DFT results

MgAg2GeSe4 in C2 by HSE06 → V/N 26 Å3/atom
Ta5VRhNi in P1, P1 order with 50% unlike pairs by PET-OMat-S (machine-learned potential) → V/N 16 Å3/atom
HfZr3SiC2 in Cmcm by PBEsol → V/N 16 Å3/atom
La3B2C2N2 in C2/m, -0.5% biaxial strain in the (100) plane by CHGNet 0.3.0 (machine-learned potential) → V/N 16 Å3/atom
Ga2SnI6 in R3 by r²SCAN+D3(BJ) → V/N 40 Å3/atom
triclinic Ir8Te5S7 in No. 1, -1.2% biaxial strain parallel to (001) by PET-MAD-S 1.6 (machine-learned potential) → V/N 19 Å3/atom
Ir2CoPdSi2 in P3m1, -1% biaxial strain in the (0001) plane by HSEsol (remark: doubtful) → V/N 13 Å3/atom
orthorhombic W3Mo4 in No. 42, pressure: 4 GPa by PBEsol → V/N 15 Å3/atom
InGa6P3As4 in R3m by r2SCAN → V/N 22 Å3/atom
monoclinic Fe2Pd5 in No. 15, [010] axis strained uniaxially by -1.6% by MACE-MPA-0 (machine-learned potential) → V/N 15 Å3/atom
monoclinic CH7P7O4 in No. 7 by rVV10 → V/N 15 Å3/atom
TbPtAs in P42/mmc by PBEsol → V/N 22 Å3/atom
tetrataenite (NiFe), [110] axis strained uniaxially by +2.25% by vdW-DF2 → V/N 12 Å3/atom [experimental value: unstrained NiFe (P4/mmm): volume = 11.49 Å³/atom (diffraction)]
WMoGeSi3 in P4mm, +2.25% biaxial strain in the (001) plane by PET-MAD-S 1.6 (machine-learned potential) → V/N 14 Å3/atom
tetragonal PdIn5 in No. 123, [110] axis strained uniaxially by +0.75% by r2SCAN → V/N 25 Å3/atom
tetragonal SnNi4S4 in No. 121 by r²SCAN+rVV10 → V/N 16 Å3/atom
orthorhombic Ti2CrCN2 in No. 42, pressure: 12 GPa by PET-OMat-S (machine-learned potential) → V/N 9 Å3/atom
HgZnSeTe in Pmn21, -1% uniaxial strain along [100] by Stillinger-Weber (force field) → V/N 28 Å3/atom
orthorhombic Hf2S2TeSe in No. 26 by rev-vdW-DF2 → V/N 25 Å3/atom
CuAg2VS3Se in Cm by PBEsol → V/N 23 Å3/atom
monoclinic Ba2Mg2PBiO in No. 8 by r2SCAN → V/N 26 Å3/atom
monoclinic Ta2Se3 in No. 11, -3% biaxial strain parallel to (001) by PBEsol → V/N 19 Å3/atom
trigonal RbLiTiF6 in No. 149 by r2SCAN → V/N 16 Å3/atom
tetragonal Ag5Au2 in No. 139, +1% biaxial strain parallel to (100) by PBEsol → V/N 17 Å3/atom
trigonal InGeP in No. 156, +1.5% biaxial strain parallel to (0001) by PET-OMat-S (machine-learned potential) → V/N 26 Å3/atom
Na3GaI4 in I4/mmm, +3% uniaxial strain along [110] by r2SCAN → V/N 35 Å3/atom
monoclinic Fe3Cu5 in No. 10 by PBEsol (remark: doubtful: the cells may be in different spin or electronic states, so their differences needn't come from the stated change) → V/N 11 Å3/atom
hexagonal TaNb2WSe8 in No. 187 by GFN1-xTB (tight binding) → V/N 18 Å3/atom
cubic Sr2NH in No. 227 by PBEsol → V/N 19 Å3/atom
tetragonal Rb3TcO4 in No. 121, [100] axis strained uniaxially by -2% by r2SCAN → V/N 21 Å3/atom
tetragonal AgGaTe2 in No. 115 by vdW-DF-cx → V/N 31 Å3/atom [experimental value: AgGaTe2 (I-42d): volume = 29.51 Å³/atom (diffraction)]
trigonal Ta3Co7NiAl in No. 156 by r2SCAN → V/N 13 Å3/atom